Simulation summary

DFT-r2SCAN predicts that Ca₂ScAuS₆ [Fm3̄m, No. 225] has a calculated band gap of 0.0 eV.

DFT (LDA) gives Zr₂Ag₂In₃Sn [Fmmm, No. 69] a density of states within about 0.2 eV of the Fermi level of 0.376 states/eV per atom.

PET-OMat-S (machine-learned potential) predicts that PbGe₃C₂ [P3m1, No. 156] has a volume of 18 Å³/atom.

DFT-PBEsol predicts that USbTe [P4/nmm, No. 129] has a density of 10.17 g/cm³, a mean distance to the nearest neighbour of 3.074 Å, a lattice constant a of 4.247 Å, a lattice constant c of 8.825 Å and a mean distance from the Te site to its 5 nearest neighbours of 3.125 Å. In the lab, USbTe (P4/nmm) shows a = 4.321, c = 9.063 Å (tetragonal P4/nmm, quoted experimental lattice constant).

PET-OMat-S (machine-learned potential) predicts that Fe₄MnPdPt₄Ni₂ [P4mm, No. 99] has a volume of 14 Å³/atom.

vdW-DF-cx predicts that LaOsSbO6 [P312] (remark: doubtful: the gap is so narrow that the bands may be inverted) has a mean electron effective mass of 1.12 m_e.

DFT-r2SCAN gives La₂Ge₂Te₇ [C2/m, No. 12] (remark: doubtful: it includes the strain energy of another functional's geometry) a formation energy of -0.7 eV/atom.

GW (G0W0@r²SCAN) gives Mg4Nb2O9 [P63/m] a calculated band gap of 6.3 eV.